DFT results

tetragonal FePt2Sb [I4/mmm], on the lattice of FeRh2Sb by PBEsol (remark: without LO-TO splitting) -> highest phonon wavenumber at q = 0 (without LO–TO splitting) 230 1/cm
TaTiWSi6 [Fmm2] by PBEsol (remark: without LO-TO splitting) -> highest phonon wavenumber at q = 0 (without LO–TO splitting) 376 1/cm
tetragonal CsCuC2 [P4/mmm] by LDA+SOC (remark: without LO-TO splitting) -> highest phonon wavenumber at q = 0 (without LO–TO splitting) 1983 1/cm; vs observed: CsCuC2 (P42/mmc): highest zone-centre phonon 1945 cm⁻¹ (powder, Raman)
orthorhombic Ti3Ir [Immm] by r²SCAN (remark: without LO-TO splitting) -> highest phonon wavenumber at q = 0 (without LO–TO splitting) 300 1/cm
tetragonal Mn3FeNi2 [P4/mmm], +1.5% biaxial strain in the (110) plane by MEAM (force field) (remark: without LO-TO splitting) -> highest phonon wavenumber at q = 0 (without LO–TO splitting) 306 1/cm
trigonal CaPtWO6 [P312] by HSE06 (remark: without LO-TO splitting) -> highest phonon wavenumber at q = 0 (without LO–TO splitting) 794 1/cm
monoclinic LuWO4 [P2/c], at 20 GPa by PBEsol (remark: without LO-TO splitting) -> highest phonon wavenumber at q = 0 (without LO–TO splitting) 891 1/cm
tetragonal ordered GaP0.25As0.25Sb0.5 [P-4m2] by SevenNet-l3i5 (machine-learned potential) (remark: without LO-TO splitting) -> highest phonon wavenumber at q = 0 (without LO–TO splitting) 311 1/cm
orthorhombic ordered In0.8Al0.2N [Imm2], -1.2% uniaxial strain along [010] by SevenNet-l3i5 (machine-learned potential) (remark: without LO-TO splitting) -> highest phonon wavenumber at q = 0 (without LO–TO splitting) 658 1/cm
KMg4As3 [R-3m] by PBEsol+D3 (remark: without LO-TO splitting) -> highest phonon wavenumber at q = 0 (without LO–TO splitting) 358 1/cm
cubic La3SnO [Pm-3m], +1.6% biaxial strain in the (001) plane by SevenNet-0 (machine-learned potential) (remark: without LO-TO splitting) -> highest phonon wavenumber at q = 0 (without LO–TO splitting) 181 1/cm
Sc3AlO [P63/mmc] by HSE06 (remark: without LO-TO splitting) -> highest phonon wavenumber at q = 0 (without LO–TO splitting) 586 1/cm
cubic K2CdF6 [Fm-3m], on the lattice of Rb2CdF6 by r²SCAN (remark: without LO-TO splitting) -> highest phonon wavenumber at q = 0 (without LO–TO splitting) 472 1/cm
monoclinic BaZrSi2O7 [C2], on the lattice of SrZrSi2O7 by PBEsol (remark: without LO-TO splitting) -> highest phonon wavenumber at q = 0 (without LO–TO splitting) 989 1/cm
InGaAlP3 [Cc] by r²SCAN (remark: without LO-TO splitting) -> highest phonon wavenumber at q = 0 (without LO–TO splitting) 436 1/cm
MgHgTe2 [P-4m2], +1% biaxial strain in the (001) plane, other dimensions held by r²SCAN (remark: without LO-TO splitting) -> highest phonon wavenumber at q = 0 (without LO–TO splitting) 242 1/cm
tetragonal ordered Cs0.5K0.5LiTe [P4mm] by PBEsol (remark: without LO-TO splitting) -> highest phonon wavenumber at q = 0 (without LO–TO splitting) 322 1/cm
LaAuZn2Ge [I4mm] by PET-OMat-S (machine-learned potential) (remark: without LO-TO splitting) -> highest phonon wavenumber at q = 0 (without LO–TO splitting) 194 1/cm
half-Heusler ZrCoAs, +2.4% biaxial strain in the (001) plane, other dimensions held by PBEsol (remark: without LO-TO splitting) -> highest phonon wavenumber at q = 0 (without LO–TO splitting) 242 1/cm
triclinic BiSb3P4Se4 [P1], on the lattice of BiSb3P4S4 by rVV10 (remark: without LO-TO splitting) -> highest phonon wavenumber at q = 0 (without LO–TO splitting) 396 1/cm
orthorhombic AuAl [Pnma] by HSE06 (remark: without LO-TO splitting) -> highest phonon wavenumber at q = 0 (without LO–TO splitting) 348 1/cm
tetragonal Sc2RuIr [P4/mmm] by SevenNet-0 (machine-learned potential) (remark: without LO-TO splitting) -> highest phonon wavenumber at q = 0 (without LO–TO splitting) 283 1/cm
orthorhombic PbGeS2 [Amm2] by r2SCAN+rVV10 (remark: without LO-TO splitting) -> highest phonon wavenumber at q = 0 (without LO–TO splitting) 338 1/cm
orthorhombic Fe2InB2 [Cmmm], on the lattice of Fe2AlB2 by HSE06 (remark: without LO-TO splitting) -> highest phonon wavenumber at q = 0 (without LO–TO splitting) 1003 1/cm
Nb4W [R-3m] by r²SCAN (remark: without LO-TO splitting) -> highest phonon wavenumber at q = 0 (without LO–TO splitting) 221 1/cm
orthorhombic Fr2CdTe2 [Ibam] by r²SCAN (remark: without LO-TO splitting) -> highest phonon wavenumber at q = 0 (without LO–TO splitting) 150 1/cm
tetragonal La5YAu4In2 [I4mm], on the lattice of La5YAu4Ag2 by PET-OMat-S (machine-learned potential) (remark: without LO-TO splitting) -> highest phonon wavenumber at q = 0 (without LO–TO splitting) 149 1/cm
GeSbSe3 [R-3], +0.5% uniaxial strain along [1-100] by rVV10 (remark: without LO-TO splitting) -> highest phonon wavenumber at q = 0 (without LO–TO splitting) 294 1/cm
monoclinic Ca2MgN2 [C2/m] by MACE-MPA-0 (machine-learned potential) (remark: without LO-TO splitting) -> highest phonon wavenumber at q = 0 (without LO–TO splitting) 523 1/cm
tetragonal La2ScAu [P4mm] by PET-OMat-S (machine-learned potential) (remark: without LO-TO splitting) -> highest phonon wavenumber at q = 0 (without LO–TO splitting) 161 1/cm
tetragonal CaPdAuAg [I-4m2] by PBEsol (remark: without LO-TO splitting) -> highest phonon wavenumber at q = 0 (without LO–TO splitting) 226 1/cm
tetragonal BeLi2Cl4 [I-42m], on the lattice of BeLi2Br4 by PBEsol (remark: without LO-TO splitting) -> highest phonon wavenumber at q = 0 (without LO–TO splitting) 510 1/cm